tetragonal ZnCu2O4 (space group No. 141) (+1% biaxial strain in the (110) plane) was studied in GGA-PBE, where its volume equals 11.8 Å³ per atom.
rhombohedral Cd2Pd2Y3Li (space group No. 166) was studied in revPBE, where its volume equals 24.5 Å³ per atom.
Co6PbSb (space group P4/mmm) was studied in GGA-PBE, where its volume equals 13.2 Å³ per atom.
monoclinic ReMoS4 (space group No. 8) was studied in optB88-vdW, where its volume equals 18.3 Å³ per atom.
Within GGA-PBE, orthorhombic Ga6Fe6Hf (space group No. 71) is found to have a volume of 13.8 Å³ per atom.
Within optB88-vdW, fluorite-type cobalt disilicide (space group No. 225) is found to have a volume of 12.9 Å³ per atom. Experimentally, it has a volume of 12.87 Å³/atom (diffraction).
Within LDA, rhombohedral AsI3 (arsenous iodide) (space group No. 148) (at 2 GPa) is found to have a volume of 32.2 Å³ per atom. Experiment gives AsI3 (R-3) at ambient pressure a volume of 40.19 Å³/atom (diffraction).
monoclinic Mo3TaS6Se2 (space group No. 6) was studied in PBE+D3(BJ), where its volume equals 18.2 Å³ per atom.